Calculated properties

compound & symmetry & case & method & remark & result & experiment \\
\hline
copper silicide (Cu$_{2}$Si) & R$\bar{3}$m, #166 & - & DFT-r2SCAN & - & room-temperature resistivity 11 μΩ cm & - \\
Na$_{3}$WO$_{3}$F$_{3}$ & R3, #146 & - & GW (G0W0 from PBE) & - & computed band gap 7.8 eV & - \\
Al$_{5}$P$_{3}$Se$_{3}$ & Pmm2, #25 & - & DFT-PBEsol & - & hole eff. mass (directional harmonic avg.) 0.718 m₀; Voigt–Reuss–Hill shear modulus 30.36 GPa; VRH Young's modulus 77.31 GPa; Poisson's ratio from the Hill-averaged bulk and shear moduli 0.273; polycrystalline longitudinal sound velocity 5.554 km s⁻¹ & - \\
niobium rhodium silicide (Nb$_{2}$RhSi$_{2}$) & P4/mbm, #127 & - & DFT-r2SCAN & - & room-temperature resistivity 79 μΩ cm & - \\
LaPt3 & Pm-3m & - & DFT-HSE06 & - & average volume per atom 19 Å³/atom & volume 16.91 Å³/atom (diffraction) \\
CdHg5S2Te4 & P3m1 & - & DFT-r2SCAN & - & lattice parameter along the a axis 4.497 Å; c-axis lattice parameter 22.03 Å; theoretical density 7.271 g/cm3; mean nearest-neighbor separation 2.718 Å & - \\
Cd$_{3}$Zn$_{2}$Se$_{2}$Te$_{3}$ & Imm2, #44 & - & rev-vdW-DF2 & - & hole eff. mass (directional harmonic avg.) 0.127 m₀ & - \\
Cd$_{2}$Zn$_{2}$S$_{3}$Te & R3m, #160 & (0001) in-plane biaxial strain of -1% & DFT-PBEsol & - & frequency of the lowest Γ-point optical mode (negative values denote imaginary frequencies) 21.51 cm-1 & - \\
Ti2ZrSnS8 & Cm & - & HSE06+D3(BJ) & doubtful & computed band gap 0.7 eV & - \\
Ca2Zn3Al & Cm & - & DFT-r2SCAN & - & room-temperature resistivity 22 μΩ cm & - \\
LiScPtSn intermetallic & F$\bar{4}$3m, #216 & - & DFT-PBEsol & - & conduction-band effective mass 1.69 m₀ & - \\
MgTaSb & P4/nmm & on the lattice of MgHfSb & DFT-HSE06 & - & DOS near E$_{F}$ (about ±0.2 eV) 0.397 states/eV per atom & - \\